{"formula": "Sc3PtN", "sg": "P4/mmm, tetragonal", "xc": "DFT-r2SCAN", "net moment [μB per atom]": 0.00}
{"formula": "KVO3", "sg": "Ima2, orthorhombic", "experiment": "KVO3 (Pbcm): band gap 3.1 eV (powder, 295 K, diffuse reflectance)", "xc": "r²SCAN+rVV10", "calculated band gap [eV]": 3.40}
{"formula": "KFeO2", "sg": "P212121, orthorhombic", "case": "transition: Néel", "experiment": "KFeO2 (Pbca): Néel temperature 1000 K (roughly, by neutron diffraction, on a powder)", "xc": "r²SCAN+U fit to orders, Monte Carlo", "Néel temperature by the fit to orders [K]": 809}
{"formula": "ordered CoSe1.5S0.5", "sg": "R-3, rhombohedral", "xc": "DFT-r2SCAN", "calculated band gap [eV]": 0.00}